r2SCAN gives Gd2OsO7 [Cmcm] a calculated least direct gap of 0.65 eV.

In experiments on B2U (P6/mmm), the volume is 11.28 Å³/atom (diffraction). r2SCAN gives B$_2$U [P6/mmm] (spin-unpolarized) a volume of 11.0 Å³/atom.

r2SCAN gives Ag$_3$O$_4$P [Cm] a calculated band gap of 0.51 eV.

PBEsol against the same mixture gives SrCu2GeSe4 [Ama2] (compare: mixture) an energy in PBEsol above the mixture of its competing phases of 5 meV per atom.

PBE predicts that FeZr$_3$ [Cmcm] has a formation energy of -0.13 eV/atom.

r2SCAN gives MnN$_2$W [P6$_3$/mmc] a bulk modulus of 275 GPa.

r2SCAN predicts that Ti2Be3Ge [R-3m] has a volume of 11.9 Å³/atom.

r2SCAN gives Li5O2F [P3m1] a formation energy of -2.23 eV/atom.